First-principles data

B35 iron germanide | HSE12s | theoretical band gap: 0.00 eV [observed: band gap = 0 eV (hexagonal kagome (CoSn type), metallic, no gap)]
inverse Heusler Fe$_{2}$CoSi [F$\bar{4}$3m], (110) face, 5.9 Å thick | BEEF-vdW | magnetic moment per atom: 1.41 Bohr magnetons per atom
Ti$_{3}$Nb$_{3}$Ta$_{2}$C$_{6}$ [Pm] | HSEsol | theoretical band gap: 0.00 eV
Pr2NBi [P4/nmm], (100) surface, 4.6 Å film | r²SCAN (remark: doubtful: the result may have an error that comes from the set-up or the analysis) | largest atomic spin magnetic moment: 1.948 Bohr magnetons
SiBiTe$_{3}$ [P$\bar{3}$1m], two-dimensional (2D) nanosheet, 2-layer slab | LDA | electron effective mass m*: 0.11 m₀
B1 yttrium mononitride, Si$_{\mathrm{N}}$ center, on 1 of 27 sublattice sites | GGA-PBEsol | energy of substitution: 5.82 eV
Cs$_{2}$SnBrI$_{3}$ [Immm], (100) face, 11.5 Å thick | HSE06 (remark: doubtful: the k-mesh, or the interpolation on it, may be too coarse) | γ$_{surf}$: 0.05 J m-2
VMoNbS$_{6}$, neutral v$_{\mathrm{S}}$ center (next to 1 Nb and 2 V) in a sheet, supercell of 27 atoms | r²SCAN (remark: doubtful: the moment doesn't fit the electron count, so bands are partly filled on this k-mesh) | net magnetic moment of the simulation cell (spin only): 3.534 Bohr magnetons | largest atomic spin magnetic moment: 0.814 Bohr magnetons
Pt$_{2}$PdNi$_{9}$ [P4/mmm], neutral V$_{\mathrm{Ni}}$ center (site 3 of 4), 48-atom supercell, referenced to the pure elements | PET-OMat-S (machine-learned potential) | defect formation enthalpy ΔH$_{f}$: 1.34 eV
potassium dichloroiodate(I) [R$\bar{3}$m], neutral I$_{\mathrm{i}}$ center, supercell of 28 atoms | LDA | net magnetic moment of the simulation cell (spin only): 1 Bohr magnetons | largest atomic spin magnetic moment: 0.536 Bohr magnetons
Rb4KH5 [R-3m], neutral K interstitial, 40-atom cell, from the pure elements | GGA-PBEsol | defect formation enthalpy ΔH$_{f}$: 2.25 eV
In$_{4}$Ga$_{3}$N$_{7}$ [I$\bar{4}$m2] | OFR2 | theoretical energy gap between occupied and unoccupied states: 0.117 eV
ScRh$_{6}$P$_{4}$ [P$\bar{6}$], Ru$_{\mathrm{Rh}}$ center (11-fold site), on 1 of 18 sublattice sites | HSE06 | electronic density of states near the Fermi level (within about 0.4 eV): 0.327 states/eV per atom
In$_{6}$GaN$_{7}$ [I$\bar{4}$m2] | PET-MAD-S 1.6 (machine-learned potential) | incompressibility: 144 GPa
rubidium monoxide [R$\bar{3}$m], neutral V$_{\mathrm{Rb}}$ center (site 2 of 2), supercell of 24 atoms | HSE06 | theoretical widest band gap in the vicinity of the Fermi level: 0.534 eV | theoretical energy gap between occupied and unoccupied states: 0.206 eV | net magnetic moment of the simulation cell (spin only): 1 Bohr magnetons | largest atomic spin magnetic moment: 0.353 Bohr magnetons
U$_{2}$Co$_{2}$In [P4/mbm], La$_{\mathrm{U}}$ center, on 1 of 12 sublattice sites | r2SCAN+rVV10 | energy of substitution: -0.47 eV